Simulation summary

CaCoS₂O₈ (space group C2/m) by HISS => computed VBM–CBM gap 6.54 eV
rhombohedral WS₂, at 1.5 gigapascals by r2SCAN+rVV10 => computed VBM–CBM gap 1.05 eV [experiment: WS2 (3R, R3m) at ambient pressure: optical gap = 2.07 eV]
CsBiSTe (space group R3m) by HSE06 => average electron effective mass 0.19 m_e
LiSnAs (space group P6₃mc) by PBEsol => frequency of the lowest Γ-point optical mode (negative values denote imaginary frequencies) 48.08 1/cm
LiScAuAl (space group F4̄3m) by PBEsol => C44 90.83 GPa, VRH Poisson's ratio 0.239, polycrystalline longitudinal sound velocity 5.075 km/s, polycrystalline transverse sound velocity 2.972 km/s, Debye temperature from elastic constants 388.6 K
HfTiMoAu (space group P4mm) by WC (remark: doubtful) => electronic DOS in a window of about ±0.2 eV centered on the Fermi energy 0.775 states/eV per atom
BeZn₅Se₆ (space group P3m1) by HSE06 => computed VBM–CBM gap 2.71 eV
WCl6 (space group R-3), at 8 GPa by rVV10 => frequency of the lowest Γ-point optical mode (negative values denote imaginary frequencies) 117.5 1/cm
MgSc2GeO6 (space group P-3m1), +1.6% biaxial strain in the (0001) plane, other dimensions held by LDA+SOC => frequency of the lowest Γ-point optical mode (negative values denote imaginary frequencies) 70.22 1/cm
TiW (space group P2₁/m) by r²SCAN => e-ph coupling constant 0.610, mean free path le of conduction electrons at 300 K 3.730 nm
PS (space group C2/c), at 2 GPa by HSE06+D3 => a 9.452 Å, cell length b 8.649 Å, cell parameter along the c axis 8.492 Å, crystal density 2.484 g/cc, ⟨dNN⟩ 2.090 Å, minimum first-shell distance around P 2.087 Å [experiment: PS (α, C2/c) at ambient pressure: density = 2.26 g/cm³; PS (C2/c): a = 9.771, b = 9.047, c = 8.746 Å (X-ray diffraction, on the paper's own axes)]
BaSrGa (space group F4̄3m) by PBEsol => frequency of the lowest Γ-point optical mode (negative values denote imaginary frequencies) 92.15 1/cm, e-ph coupling constant 0.375, mean free path le of conduction electrons at 300 K 3.552 nm